Calculated properties

Formula	Space group	System	Functional	Remark	Result	observed
Li₂AgSO₄F	P4̄2m	-	HSE03+SOC	-	electron band mass 0.55 m_0	-
Sr₂BaPbS₄	P2/m	-	rev-vdW-DF2	-	directional harmonic mean hole mass ⟨1/m_h*⟩⁻¹ 0.793 m_0	-
LaYO₃ (lanthanum yttrium oxide)	P6̄m2	-	DFT (LDA)	doubtful: it includes the strain energy of another functional's geometry	formation energy from the elements -3.55 eV atom⁻¹	-
ScCo2Sn	Fm-3m	+1.5% biaxial strain in the (001) plane	hybrid DFT (HSE06)	doubtful	softest optical mode frequency at q = 0 (negative if unstable) 146.3 cm-1	-
beta-beryllia	-	uniaxially strained by -0.5% along [001]	PET-MAD-S 1.6 (machine-learned potential)	-	average volume per atom 7.1 Å3/atom	unstrained BeO (P42/mnm): volume = 6.97 Å³/atom (diffraction)
K₂Li₄BiAs	Pmm2	-	PBEsol+D3(BJ)	-	calculated energy gap 0.52 eV	-
SnGePb₄	P3m1	-	DFT (PBEsol)	-	electronic DOS in a window of about ±0.4 eV centered on the Fermi energy 0.272 states/eV per atom; VRH shear modulus G 11.76 GPa; E_Hill 31.70 GPa; C11 52.53 GPa; C12 25.08 GPa; C13 24.92 GPa	-
Hf₂ZrN₂	C2/m	-	DFT (r2SCAN)	-	unit-cell parameter a 5.597 Å; lattice parameter b 3.230 Å; length of lattice vector c 8.005 Å; ρ 11.24 g/cm³; mean nearest-neighbour (NN) spacing 2.273 Å; mean nearest-neighbour (NN) distance of zirconium for a coordination number of 6 2.291 Å	-